Simulation summary

With HSE06 hybrid DFT, we obtain for monoclinic MnVSe₃ (No. 11) ((001) biaxial strain, ε = +2.25%) a calculated bandgap of 0.0 eV.
With PBEsol+DMFT, we obtain for Heusler MnCo₂Si ((111) biaxial strain, ε = -2%) a largest screened d-shell local moment in the paramagnetic phase of 3.212 μ_B and an instantaneous d-shell moment (maximum over sites) of 3.428 μ_B.
With HSE06 hybrid DFT, we obtain for Zr2CoNiSi2 (C2/m) (-0.75% uniaxial strain along [100]) an electronic DOS in a window of about ±0.2 eV centered on the Fermi energy of 0.361 states/eV per atom, a strain energy per atom of 0.735 meV/atom and a uniaxial stress (+ tensile, − compressive) of -2.227 GPa.
Calculations on monoclinic PtLi₅ (No. 12) with vdW-DF yield an electronic DOS in a window of about ±0.2 eV centered on the Fermi energy of 0.387 states/eV per atom.
Calculations on monoclinic C₇H₃F₂N (No. 11) (at p = 6 GPa) with rVV10 yield a V/N of 9 Å³ per atom. When C7H3F2N (P21/m) at ambient pressure is measured, the volume is 11.80 Å³/atom (172 K, diffraction).
Calculations on rhombohedral In₇GaP₅Sb₃ (No. 160) ((0001) biaxial strain, ε = -0.75%) with r2SCAN meta-GGA yield a lattice constant a of 4.274 Å, a c lattice constant of 85.09 Å, a crystallographic density D_x of 5.156 g cm⁻³, an average distance from each atom to its closest neighbor of 2.567 Å, a distance from gallium to the closest atom in its first coordination shell of 2.363 Å and a longest Ga–X distance (X = first-shell neighbor) of 2.632 Å.
Calculations on monoclinic Zn₃Hg₅Se₄Te₄ (No. 8) with r2SCAN meta-GGA yield a V/N of 30 Å³ per atom.
Calculations on cubic Au₇Co (No. 225) (same cell size and shape as Ir₇Co) with PBEsol+SOC yield a net magnetic moment μ of 0.1 Bohr magnetons per atom.
With DFT (PBEsol), we obtain for Mo2Ag2NiAl3 (P4mm) an isotropic aggregate V_S of 2.851 km s⁻¹ and an elastic Debye temperature θ_D of 387.8 K.
Calculations on tetragonal Cs₃TeO₄F (No. 140) with HSE06 hybrid DFT yield an enthalpy of formation of -1.7 eV/atom.
With MACE-MPA-0 (machine-learned potential), we obtain for tetragonal LaPd₆Bi (No. 123) a G_VRH of 36.72 GPa, a Hill Young's modulus E_H of 99.81 GPa, an elastic constant C11 of 162.0 GPa, an elastic constant C12 of 93.55 GPa, an elastic constant C13 of 98.04 GPa and an elastic constant C33 of 158.8 GPa.
With rVV10, we obtain for orthorhombic C₃H₂₀N₄O₁₀ (No. 42) (at p = 3 GPa) an electron band mass of 0.63 m0.
With r2SCAN meta-GGA, we obtain for trigonal Pt₂ZnAl₂ (No. 164) (at p = 8 GPa) a bulk modulus of 198 GPa.
With HSE06 hybrid DFT, we obtain for monoclinic AgZnGaS₃ (No. 8) ((001) biaxial strain, ε = -1%) a longest Zn–X distance (X = first-shell neighbor) of 2.398 Å.
With TPSS, we obtain for trigonal Ti₂C (No. 164) (remark: doubtful: it includes the strain energy of another functional's geometry) an enthalpy of formation of -0.7 eV/atom.
Calculations on triclinic ScInTeS₅ (No. 1) with HSE06 hybrid DFT yield a calculated direct gap E_g,dir of 2.582 eV and a direction-averaged hole mass m_h (harmonic mean) of 1.282 m0.
With r²SCAN+D3(BJ), we obtain for rhombohedral TeS₂ (No. 166) a lattice constant a of 3.789 Å, a c lattice constant of 17.93 Å, a crystallographic density D_x of 4.284 g cm⁻³ and an average distance from each atom to its closest neighbor of 2.676 Å.
Calculations on Al4BP5 (R3m) with vdW-DF2 yield a direction-averaged hole mass m_h (harmonic mean) of 0.323 m0.
Calculations on tetragonal Ba₂ZrS₂Te₂ (No. 139) (+1.5% axial strain in the [001] direction) with HSE06 hybrid DFT yield an average lateral strain of -0.178 %.
With DD-RSH-CAM, we obtain for C8H8N4O2 (P21/c) (at 0.5 GPa) a calculated bandgap of 7.4 eV.
Calculations on cubic CaTiF₆ (No. 225) (same cell size and shape as CaWF₆) with DFT-LDA yield a calculated bandgap of 4.7 eV.
Calculations on tetragonal MgSc₄Al₅ (No. 123) ((001) biaxial strain, ε = +1.5%) with r²SCAN+D3(BJ) yield a V/N of 19 Å³ per atom.
Calculations on Ba2MnTeO6 (P4/mmm) (P4/mmm order with 33% unlike pairs) with DFT (PBEsol) yield a net magnetic moment μ of 0.4 Bohr magnetons per atom.
Calculations on triclinic C₁₂H₁₀Cl₂CdN₂O₄ (No. 2) with DD-RSH-CAM yield a calculated direct gap E_g,dir of 6.044 eV.
Calculations on pyrite-type NiP₂ with DFT (PBEsol) yield a G_VRH of 103.1 GPa, a Hill Young's modulus E_H of 256.1 GPa, an elastic constant C11 of 374.4 GPa, an elastic constant C12 of 60.66 GPa, an elastic constant C44 of 77.41 GPa and a ν_VRH of 0.242.
Calculations on V2GaS4 (I41/amd) (-1% uniaxial strain along [110]) with HSE06 hybrid DFT (remark: doubtful: the run may have ended in a false, metastable or unconverged electronic or spin state) yield an electronic DOS in a window of about ±0.4 eV centered on the Fermi energy of 0.162 states/eV per atom.
With HSE12, we obtain for cubic VNi (No. 221) a calculated bandgap of 0.0 eV.
Calculations on hexagonal YPt₃B₂ (No. 191) (same cell size and shape as YRu₃B₂) with HSE12s yield an electronic DOS in a window of about ±0.2 eV centered on the Fermi energy of 0.547 states/eV per atom.
Calculations on tetragonal SnZn₄Se₅ (No. 119) with r2SCAN meta-GGA (remark: doubtful) yield an electron band mass of 0.51 m0.
With DFT (PBEsol), we obtain for tetragonal Ti₂Mn₂Co₂GaAl (No. 115) an electronic DOS in a window of about ±0.2 eV centered on the Fermi energy of 1.081 states/eV per atom, a spin polarisation near the Fermi level of -89.42 %, a maximum atom-resolved spin moment of 0.890 μ_B, a magnetocrystalline anisotropy energy (MAE, easy axis positive) of 0.000 meV/atom, a magneto-crystalline anisotropy energy (MAE) per volume (positive values favour an easy axis) of 0.003 MJ/m³ and an orbital moment m_orb of the most strongly magnetic element of 0.044 μ_B.
Calculations on orthorhombic Ni₄InSn₂Sb (No. 25) (same cell size and shape as Au₄InSn₂Sb) with PBEsol+DMFT yield a calculated bandgap of 0.0 eV.
With HSE06 hybrid DFT, we obtain for orthorhombic ZnSiP₂ (No. 33) a V/N of 19 Å³ per atom.